Simulation summary

GGA-PBEsol run on NiO2F [C222_1] finished: elastic Debye temperature θD = 480.5 K
BLYP+D3(BJ) run on Mg2SnS4 [I-42m] finished: elastic Debye temperature θD = 262.2 K
GGA-PBEsol run on ordered In0.8Ga0.2P0.8As0.2 [I-4m2] finished: elastic Debye temperature θD = 298.4 K, mh* (harmonic average over directions) = 0.092 m_0
HSE06 hybrid DFT run on KPH [P1] finished: elastic Debye temperature θD = 207.1 K
r2SCAN meta-GGA run on CuFeBr2I2 [P1] finished: elastic Debye temperature θD = 123.5 K
AM05 run on LiLaTe2 [R-3m] finished: elastic Debye temperature θD = 197.8 K
r2SCAN meta-GGA run on FrRbMnF5 [Pmmm] finished: elastic Debye temperature θD = 202.5 K
HSE06 hybrid DFT run on kesterite-type copper zinc germanium sulfide finished: elastic Debye temperature θD = 357.6 K; vs experiment: Cu2ZnGeS4 (I-42m): Debye temperature = 340 K (polycrystal, from elastic constants, from ultrasonic pulse-echo speeds of sound)
r²SCAN+D3(BJ) run on C6At6 [P2_1/c] finished: elastic Debye temperature θD = 133.8 K
BEEF-vdW run on RhCu2Al4 [Cmmm] finished: elastic Debye temperature θD = 505.0 K
PET-OMAD-S (machine-learned potential) run on B4AlP3As2 [Imm2] finished: elastic Debye temperature θD = 663.2 K
MACE-MPA-0 (machine-learned potential) run on W3FeCo4 [I4/mmm] finished: elastic Debye temperature θD = 391.1 K
r2SCAN meta-GGA run on Ba2BiNbO6 [C2/m] finished: elastic Debye temperature θD = 334.9 K
r2SCAN meta-GGA run on V2Co3 [Cmcm] finished: elastic Debye temperature θD = 430.5 K
GGA-PBEsol run on RbAlBiH [P3m1] finished: elastic Debye temperature θD = 192.4 K
PET-OMat-S (machine-learned potential) run on TaPd4Au3 [I4/mmm] finished: elastic Debye temperature θD = 243.5 K
HSE06 hybrid DFT run on TaAu3 [I4/mmm] finished: elastic Debye temperature θD = 220.0 K
GGA-PBEsol run on PdAuCu3 [C2/c] finished: elastic Debye temperature θD = 289.3 K
PET-OMAD-S (machine-learned potential) run on InGaAl4Sb4P2 [Cm] finished: elastic Debye temperature θD = 282.6 K
GGA-PBEsol run on CdFe2O4 [Imma] finished: elastic Debye temperature θD = 440.1 K
r2SCAN meta-GGA run on LiCdBN2 [I-4m2] finished: elastic Debye temperature θD = 317.0 K
r2SCAN meta-GGA run on Cd3ZnSe3Te [Pmm2] finished: elastic Debye temperature θD = 194.7 K
r2SCAN meta-GGA run on BaPbHgO2Cl2 [Cm] finished: elastic Debye temperature θD = 174.3 K
PET-OMat-S (machine-learned potential) run on VMo2 [P-3m1] finished: elastic Debye temperature θD = 413.2 K